rhombohedral SnSb2O4 (R-3m), at 1 GPa | r2SCAN+D3(BJ) | cell volume per atom 15.4 A^3/atom
orthorhombic HgAgEu (Pnma) | PBE+U | E_form -0.40 eV per atom
tetragonal RuNb | DFT-PBEsol (remark: doubtful: the average over energy may be far from the value at the Fermi level itself, and can even change the other way) | mean density of states in a window of roughly ±0.2 eV centred on EF 1.159 states/eV per atom
WMoTe4, sheet | optB86b-vdW | EA 3.84 eV
A15 V3Si, at 12 GPa | PET-OMat-S (machine-learned potential) | cell volume per atom 12.2 A^3/atom [experiment: V3Si (Pm-3n) at ambient pressure: volume 13.03 Å³/atom (diffraction)]
monoclinic ordered GaP0.25As0.5Sb0.25 (Cm) | DFT-PBE | lattice constant a 13.61 angstrom | b-axis lattice constant 4.106 angstrom | c-axis length 7.114 angstrom | theoretical density 4.934 g/cm3 | average nearest-neighbor distance ⟨dNN⟩ 2.459 angstrom | angle β between the conventional lattice vectors a and c 100.0 degrees
LiFeNO4 (Pnma) | rev-vdW-DF2 (remark: not the ground state; doubtful: it includes the strain energy of another functional's geometry) | E_form -0.85 eV per atom
monoclinic ordered Sn0.5Si0.25Ge0.25O2 (Pm) | DFT-PBE | cell volume per atom 10.7 A^3/atom